Crystal, Symmetry, System, Theory, Remark, Result, experiment
NbMo2WSe8, "Pmm2, orthorhombic", (010) plane strained biaxially by -0.75%, optB88-vdW, -, density of states within about 0.4 eV of the Fermi level 0.334 states/eV per atom, -
NaNb4O5F, "P4/mmm, tetragonal", -, r2SCAN, -, density of states within about 0.4 eV of the Fermi level 0.202 states/eV per atom, -
HfCoNiSi2, "C2, monoclinic", -, PBEsol, -, density of states within about 0.4 eV of the Fermi level 0.597 states/eV per atom; energy relative to the I-4m2 order -12.79 meV/atom, -
AlBP2, C2/m, "+2% uniaxial strain along [010], other dimensions held", rev-vdW-DF2, -, "density of states within about 0.4 eV of the Fermi level 0.083 states/eV per atom; energy relative to the unstrained cell 4.454 meV/atom; uniaxial stress, positive in tension 4.662 GPa", -
HfW2VO8, "P2/m, monoclinic", keeping the HfW2NbO8 lattice, PBEsol, -, density of states within about 0.4 eV of the Fermi level 0.509 states/eV per atom, -
ordered Ta0.125Nb0.875N, "Fmm2, orthorhombic", -, LDA, -, density of states within about 0.4 eV of the Fermi level 0.126 states/eV per atom, -
NaAuO, "Pnma, orthorhombic", pressure: 8 GPa, r2SCAN, -, density of states within about 0.4 eV of the Fermi level 0.142 states/eV per atom, -
Re2S2SeTe, "P3m1, trigonal", -, PBE, -, density of states within about 0.4 eV of the Fermi level 0.805 states/eV per atom; spin polarisation near the Fermi level 5.81 %; largest spin moment on one atom 0.439 μB, -
TiCr2Ta3C6, "P3, trigonal", -, PBEsol, -, density of states within about 0.4 eV of the Fermi level 0.498 states/eV per atom, -
Nb4Al3C6, "P63/mmc, hexagonal", -, PBEsol, -, density of states within about 0.4 eV of the Fermi level 0.212 states/eV per atom, -
NbW2MoSe8, "Pmm2, orthorhombic", +1.5% uniaxial strain parallel to [001], PBE+D3(BJ), doubtful, density of states within about 0.4 eV of the Fermi level 0.264 states/eV per atom, -
ZrSiCSn, "P3m1, trigonal", keeping the GeSiCSn lattice, LDA, -, density of states within about 0.4 eV of the Fermi level 0.576 states/eV per atom, -
hexagonal Laves phase YOs2, -, -, PBEsol, -, density of states within about 0.4 eV of the Fermi level 0.924 states/eV per atom, -
delta3-MoN, -, +1.5% biaxial (0001) strain at constant perpendicular cell length, rev-vdW-DF2, -, density of states within about 0.4 eV of the Fermi level 0.390 states/eV per atom, -
CuSn5O6, "P4mm, tetragonal", -, BLYP, doubtful, density of states within about 0.4 eV of the Fermi level 0.142 states/eV per atom, -
RuMn3Se8, "R-3, rhombohedral", -, PBE, -, density of states within about 0.4 eV of the Fermi level 0.486 states/eV per atom; spin polarisation near the Fermi level -84.38 %; largest spin moment on one atom 1.190 μB, -
VMn2Al, "Pm-3m, cubic", -, PBE, doubtful, density of states within about 0.4 eV of the Fermi level 0.765 states/eV per atom; largest spin moment on one atom 1.376 μB; energy relative to the Fm-3m order 30.47 meV/atom, "VMn2Al (Fm-3m): ordered moment 1.5 μB (for Mn, give or take 0.3, by neutron diffraction)"
Mo6PtAl, P-4m2, -3% uniaxial strain along [100], PBE, -, density of states within about 0.4 eV of the Fermi level 0.723 states/eV per atom, -
Ta6NbC7, R-3m, at 9 GPa, r2SCAN, -, density of states within about 0.4 eV of the Fermi level 0.297 states/eV per atom, -
WPt3Te8, Imm2, -, optB88-vdW, -, density of states within about 0.4 eV of the Fermi level 0.667 states/eV per atom, -
Sn2Si4C3Ge3, P3m1, at 2 GPa, LDA, -, density of states within about 0.4 eV of the Fermi level 0.269 states/eV per atom, -
Ba4BiAs, "Cmcm, orthorhombic", +2.25% biaxial (100) strain at constant perpendicular cell length, WC, -, "density of states within about 0.4 eV of the Fermi level 0.548 states/eV per atom; energy relative to the unstrained cell 9.398 meV/atom; mean in-plane stress, positive in tension 1.604 GPa", -
HfMoCo2Si2, Pmc21, +0.75% biaxial strain in the (001) plane, WC, -, density of states within about 0.4 eV of the Fermi level 0.604 states/eV per atom, -
Hf2TiNbN4, "Pmn21, orthorhombic", (001) plane strained biaxially by +2%, rSCAN, -, "density of states within about 0.4 eV of the Fermi level 0.362 states/eV per atom; energy relative to the unstrained cell 16.10 meV/atom; mean in-plane stress, positive in tension 11.96 GPa", -
Fe3Co4PtPd4, Pmm2, on the lattice of Fe3Co4PtNi4, r2SCAN, -, density of states within about 0.4 eV of the Fermi level 0.517 states/eV per atom; spin polarisation near the Fermi level -52.47 %; largest spin moment on one atom 3.050 μB, -
Ti7TaSiC3, "Cm, monoclinic", -, PBE, -, density of states within about 0.4 eV of the Fermi level 0.701 states/eV per atom, -
TaNb2N3, "C2/m, monoclinic", -, r2SCAN, -, density of states within about 0.4 eV of the Fermi level 0.363 states/eV per atom, -
TaS2, "Pa-3, cubic", -, rev-vdW-DF2, -, density of states within about 0.4 eV of the Fermi level 0.820 states/eV per atom, -
Ti, "Fm-3m, cubic", -, PBE, -, density of states within about 0.4 eV of the Fermi level 1.686 states/eV per atom; highest zone-centre vibration of the computed cell 221.5 cm⁻¹, -
Nb4AlC3, "P63/mmc, hexagonal", pressure: 2 GPa, PBE, -, density of states within about 0.4 eV of the Fermi level 0.295 states/eV per atom, -
Fe, I4/mmm, -, PBE, -, density of states within about 0.4 eV of the Fermi level 1.265 states/eV per atom; largest spin moment on one atom 1.587 μB, "Fe (γ (fcc), Fm-3m): ordered moment 0.7 μB (for Fe, approximate, metastable γ-Fe at low temperature)"
FeTaO2Se2, Cmmm, -, LDA, not the ground state; doubtful, density of states within about 0.4 eV of the Fermi level 0.679 states/eV per atom, -